First-principles data

Mn2TiSn in Fm-3m by DFT-r2SCAN -> highest magnetic moment on any atom 3.47 Bohr magnetons, μ_0M_s 0.92 T, absolute spin polarisation at the Fermi level 37 %
iron niobium oxide Fe2Nb4O13 in C2/m by r2SCAN+U+rVV10 -> highest magnetic moment on any atom 3.93 Bohr magnetons, μ_0M_s 0.00 T, min(E_non-FM) − EFM -84.3 meV per magnetic atom
AgNiFeSnO5 in Pmn21 by r2SCAN+U -> highest magnetic moment on any atom 3.72 Bohr magnetons, μ_0M_s 0.00 T, min(E_non-FM) − EFM -152 meV per magnetic atom
Ti-Mo-Co compound TiMo4Co3 in R-3m by DFT-r2SCAN -> highest magnetic moment on any atom 1.74 Bohr magnetons, μ_0M_s 0.65 T, absolute spin polarisation at the Fermi level 36 %, min(E_non-FM) − EFM 56 meV per magnetic atom
iron aluminum germanide Fe2Al5Ge3 in Pmma by DFT-r2SCAN -> highest magnetic moment on any atom 1.61 Bohr magnetons, μ_0M_s 0.00 T, absolute spin polarisation at the Fermi level 0.00 %, min(E_non-FM) − EFM -94 meV per magnetic atom
Ho2CrO2S4 in P21/m by r2SCAN+rVV10 (remark: 4f moments left out) -> highest magnetic moment on any atom 2.68 Bohr magnetons, μ_0M_s 0.00 T, absolute spin polarisation at the Fermi level 0.00 %, min(E_non-FM) − EFM -37 meV per magnetic atom
manganese iron nitride MnFe4N5 in I-4 by DFT-r2SCAN -> highest magnetic moment on any atom 3.08 Bohr magnetons, μ_0M_s 0.00 T, absolute spin polarisation at the Fermi level 0.00 %, min(E_non-FM) − EFM -234 meV per magnetic atom
manganese iron oxide MnFeO3 in Cc by r2SCAN+U -> highest magnetic moment on any atom 3.87 Bohr magnetons, μ_0M_s 0.00 T, min(E_non-FM) − EFM -136 meV per magnetic atom
CaCoCrWSe6 in P3m1 by DFT-r2SCAN (remark: the magnetic order is undecided) -> highest magnetic moment on any atom 2.89 Bohr magnetons, μ_0M_s 0.16 T, min(E_non-FM) − EFM 0.0 meV per magnetic atom
Sr3Co2O5Cl2 in Imm2 by r2SCAN+U+rVV10 -> highest magnetic moment on any atom 2.79 Bohr magnetons, μ_0M_s 0.00 T
manganese bromide MnBr2 in R-3 by r2SCAN+U+rVV10 (remark: the magnetic order is undecided) -> highest magnetic moment on any atom 4.54 Bohr magnetons, μ_0M_s 0.24 T, min(E_non-FM) − EFM -12 meV per magnetic atom [experiment: MnBr2 (CdI2 type, P-3m1): ordered moment = 5 μB (for Mn)]
NiAs-type CrSe in P63/mmc by r2SCAN+rVV10 (remark: the magnetic order is undecided) -> highest magnetic moment on any atom 3.69 Bohr magnetons, μ_0M_s 1.23 T, absolute spin polarisation at the Fermi level 100 %, min(E_non-FM) − EFM 1 meV per magnetic atom [experiment: ordered moment = 2.9 μB (powder, for Cr, in the basal plane, neutron diffraction)]
calcium manganese germanide CaMn3Ge in P4/nmm by DFT-r2SCAN (remark: the magnetic order is undecided) -> highest magnetic moment on any atom 3.81 Bohr magnetons, μ_0M_s 0.00 T, absolute spin polarisation at the Fermi level 0.00 %, min(E_non-FM) − EFM -190 meV per magnetic atom
TlFeO(CO3) in P21/c by r2SCAN+U -> highest magnetic moment on any atom 3.88 Bohr magnetons, μ_0M_s 0.00 T, min(E_non-FM) − EFM -157 meV per magnetic atom
LaTcO2N in Pnma by DFT-HSE06 -> highest magnetic moment on any atom 1.48 Bohr magnetons, μ_0M_s 0.00 T
CaMnBeP2 in P-3m1 by DFT-r2SCAN -> highest magnetic moment on any atom 3.66 Bohr magnetons, μ_0M_s 0.00 T, min(E_non-FM) − EFM -409 meV per magnetic atom